DFT results

PbBi<sub>2</sub>ZrO<sub>6</sub> [R3]; HSEsol; calculated widest gap near the Fermi level 3.098 eV; calculated gap between filled and empty levels 3.098 eV
Cu2HgBr4 [I-42m]; DFT-HSE06; calculated widest gap near the Fermi level 1.527 eV; calculated gap between filled and empty levels 1.527 eV
gallium selenide, freestanding sheet; DFT-r2SCAN; calculated widest gap near the Fermi level 2.451 eV; calculated gap between filled and empty levels 2.451 eV
cubic SrTiO3 [Pm-3m], La substituting for Sr, 1 in 8; PBEsol+U; calculated widest gap near the Fermi level 2.337 eV; calculated gap between filled and empty levels 0.000 eV; vs expt.: undoped SrTiO3 (perovskite, Pm-3m): band gap 3.3 eV
ordered LiZnAs<sub>0.75</sub>P<sub>0.25</sub> [P-43m]; HSE06@PBE; calculated widest gap near the Fermi level 1.627 eV; calculated gap between filled and empty levels 1.627 eV
ordered ScGa<sub>0.5</sub>Al<sub>0.5</sub>O<sub>3</sub> [R3], neutral Sc vacancy (V<sub>Sc</sub>) (site 2 of 2), 40-atom supercell; HSEsol; calculated widest gap near the Fermi level 4.292 eV; calculated gap between filled and empty levels 1.157 eV; net spin moment of the cell 3 μB; largest spin moment on one atom 0.642 μB
KAuS [Cmcm]; HSE06@PBE; calculated widest gap near the Fermi level 2.950 eV; calculated gap between filled and empty levels 2.950 eV
paratellurite (tellurium dioxide), neutral Te vacancy (V<sub>Te</sub>), 24-atom supercell; GLLB-SC; calculated widest gap near the Fermi level 2.285 eV; calculated gap between filled and empty levels 2.285 eV; vs expt.: undoped TeO2 (α, P41212): optical gap 3.75 eV
SnSSe [P3m1], P incorporated on the S sublattice (P<sub>S</sub>) (site 2 of 3), 1 of 12 replaced; r²SCAN+D3(BJ); calculated widest gap near the Fermi level 0.225 eV; calculated gap between filled and empty levels 0.000 eV; vs expt.: SnSSe (alloy, P-3m1): band gap 1.59 eV (nanostructure, diffuse reflectance)
InAl<sub>2</sub>Sb<sub>3</sub> [I-4m2], neutral Sb antisite on the Al site (Sb<sub>Al</sub>), 30-atom supercell; DFT-r2SCAN; calculated widest gap near the Fermi level 0.508 eV; calculated gap between filled and empty levels 0.484 eV
HfSSe, neutral Se vacancy (V<sub>Se</sub>) in a sheet, 36-atom supercell; DFT-HSE06; calculated widest gap near the Fermi level 1.625 eV; largest spin moment on one atom 0.000 μB
ordered AlP<sub>0.5</sub>As<sub>0.5</sub> [Pm], Te incorporated on the As sublattice (Te<sub>As</sub>) (site 2 of 3), 1 of 6 replaced; DFT-HSE06; calculated widest gap near the Fermi level 1.756 eV; calculated gap between filled and empty levels 0.000 eV
MoO₅P [P4/n, no. 85], Va_Mo⁰ center, 28-atom supercell; HSE06@PBE; calculated widest gap near the Fermi level 3.004 eV; calculated gap between filled and empty levels 3.004 eV; net spin moment of the cell 2 μB; largest spin moment on one atom 1.050 μB
Mg<sub>2</sub>H<sub>2</sub>O<sub>3</sub> [P-3m1], N incorporated on the O sublattice (N<sub>O</sub>) (6-fold site), 1 of 12 replaced; r²SCAN+D3(BJ); calculated widest gap near the Fermi level 2.417 eV; calculated gap between filled and empty levels 1.167 eV
Zr2N2S [P63/mmc]; HSE03; calculated widest gap near the Fermi level 1.235 eV; calculated gap between filled and empty levels 1.235 eV; vs expt.: Zr2N2S (P63/mmc): optical gap 2.9 eV (film, nanostructure, 99 nm, ellipsometry)
In2Ga4SeS5, sheet; HSE03; calculated widest gap near the Fermi level 2.359 eV; calculated gap between filled and empty levels 2.359 eV
epsilon-molybdenum(VI) oxide, N incorporated on the O sublattice (N<sub>O</sub>) (site 2 of 3), 1 of 24 replaced; DFT-HSE06; calculated widest gap near the Fermi level 2.493 eV; calculated gap between filled and empty levels 2.493 eV; net spin moment of the cell 1 μB; largest spin moment on one atom 0.634 μB; vs expt.: undoped MoO3 (orthorhombic alpha-MoO3, Pnma): band gap 3.2 eV
Au<sub>3</sub>TaS<sub>2</sub>Te<sub>2</sub> [Cmm2], Bi incorporated on the S sublattice (Bi<sub>S</sub>), -0.8% biaxial strain in the (010) plane (indexed on the ordered cell), 12.5% Bi doping; DFT (LDA); calculated widest gap near the Fermi level 0.543 eV; calculated gap between filled and empty levels 0.000 eV
InGaAlAs<sub>3</sub> [P3m1]; DFT-HSE06; calculated widest gap near the Fermi level 1.028 eV; calculated gap between filled and empty levels 1.028 eV
KSn<sub>2</sub>Br<sub>5</sub> [I4/mcm], neutral Sn vacancy (V<sub>Sn</sub>), 32-atom supercell; HSE06@PBE; calculated widest gap near the Fermi level 1.749 eV; calculated gap between filled and empty levels 1.611 eV
Hf<sub>3</sub>Si<sub>3</sub>N<sub>8</sub> [R3], C incorporated on the N sublattice (C<sub>N</sub>) (next to 2 Si), 1 of 16 replaced; HSE06@PBE; calculated widest gap near the Fermi level 1.722 eV; calculated gap between filled and empty levels 1.417 eV; net spin moment of the cell 1 μB; largest spin moment on one atom 0.177 μB
In<sub>2</sub>Al<sub>2</sub>BAs<sub>5</sub> [P1], neutral As antisite on the Al site (As<sub>Al</sub>) (site 2 of 2), 30-atom supercell; HSE06@PBE; calculated widest gap near the Fermi level 0.513 eV; calculated gap between filled and empty levels 0.513 eV
ordered HfS<sub>1.5</sub>Se<sub>0.5</sub> [P3m1], neutral S vacancy (V<sub>S</sub>) (site 2 of 3), 24-atom supercell; HSEsol (remark: doubtful: the moment doesn't fit the electron count, so bands are partly filled on this k-mesh); calculated widest gap near the Fermi level 0.505 eV; calculated gap between filled and empty levels 0.000 eV; net spin moment of the cell 1.5 μB; largest spin moment on one atom 0.191 μB
NaFeO2 [C2/m], Pb substituting for Na, 1 in 8; LDA+U (remark: doubtful: the moment doesn't fit the electron count, so bands are partly filled on this k-mesh); calculated widest gap near the Fermi level 0.430 eV; calculated gap between filled and empty levels 0.000 eV
calcium cyanamide [R-3m], neutral interstitial O (O<sub>i</sub>), 32-atom supercell; HSE06@PBE; calculated widest gap near the Fermi level 4.192 eV; calculated gap between filled and empty levels 4.192 eV
Ga2AlP2As [P3m1]; DFT-HSE06; calculated widest gap near the Fermi level 2.229 eV; calculated gap between filled and empty levels 2.229 eV
MgZn<sub>2</sub>S<sub>2</sub>Se [P3m1]; WC; calculated widest gap near the Fermi level 1.540 eV; calculated gap between filled and empty levels 1.540 eV
ScPb<sub>2</sub>NbO<sub>6</sub> [Amm2]; BLYP; calculated widest gap near the Fermi level 2.957 eV; calculated gap between filled and empty levels 2.957 eV; vs expt.: ScPb2NbO6 (alloy, Pm-3m): band gap 3.2 eV (optical absorption edge)
BaSr2Ti3O9 [P-3m1], F substituting for O (site 2 of 2), 1 in 18; DFT-PBE; calculated widest gap near the Fermi level 1.940 eV; calculated gap between filled and empty levels 0.000 eV
phosphorus, Si at a substitutional site (Si<sub>P</sub>) in a sheet, 1 of 32 replaced; DFT-r2SCAN; calculated widest gap near the Fermi level 1.157 eV; calculated gap between filled and empty levels 1.157 eV
ordered ZnS<sub>0.875</sub>Se<sub>0.125</sub> [P3m1], P incorporated on the S sublattice (P<sub>S</sub>) (site 6 of 7), 1 of 21 replaced; DFT (LDA); calculated widest gap near the Fermi level 1.581 eV; calculated gap between filled and empty levels 0.000 eV
HfZrS3Te, neutral S-on-Te antisite in a sheet, 36-atom cell; DFT-r2SCAN; calculated widest gap near the Fermi level 0.516 eV; calculated gap between filled and empty levels 0.516 eV